Simulation summary

According to LDA, delafossite AgAlO2 [R-3m] has a calculated band gap of 1.45 eV. In the lab, AgAlO2 (R-3m) shows a band gap of 3.2 eV (3-layer polytype, powder, diffuse reflectance).
At the HSE06 level, Al5N2PAs2 [R3m] (R3m order with 20% unlike pairs) shows a calculated band gap of 0.00 eV.
At the HSE06 level, Al3TiHf4 [#69] shows a calculated band gap of 0.00 eV.
According to HSE06, Cu2Ni3 [#166] has a calculated band gap of 0.00 eV.
At the PBEsol+SOC level, AuCu3-type Sn3Gd (remark: not the ground state) shows a calculated band gap of 0.00 eV.
At the r2SCAN level, Sn4GeSi3 [Amm2] shows a calculated band gap of 0.22 eV.
According to HSE06, HfGeO4 [C2/m] has a calculated band gap of 5.40 eV.
According to LDA, MoSnSeTe3 [#187] has a calculated band gap of 0.00 eV.
At the PBEsol level, Ti4AlN3 [P63/mmc] (+5.4% shear strain between [1-100] and [11-20]) shows a calculated band gap of 0.00 eV. Measurements on unstrained Ti4AlN3 (P63/mmc) find a band gap of 0 eV (a metal, no gap).
According to HSE06, Si [C2/m] has a calculated band gap of 0.90 eV. As measured, Si (phase not stated) has a band gap of 1.12 eV (indirect, intrinsic).
At the r2SCAN level, CdHg3Zn3Se7 [R3m] shows a calculated band gap of 0.16 eV.
At the r²SCAN0 level, La2BaO4 [#63] ([100] axis strained uniaxially by +0.75%) shows a calculated band gap of 5.05 eV.
At the DD-r²SCANH level, Rb2SiH6 [Fm-3m] (on the lattice of Cs2SiH6) shows a calculated band gap of 4.50 eV.
At the r2SCAN level, Ti6Sb2O [C2/m] shows a calculated band gap of 0.00 eV.
According to r2SCAN, LiKRbP [#186] (remark: doubtful: it relaxed to a cell whose proportions differ from the given one's by over 8%) has a calculated band gap of 0.82 eV.
According to HSE06, Mo4Rh8Co3Ni [Cm] (-1% biaxial strain in the (010) plane) has a calculated band gap of 0.00 eV.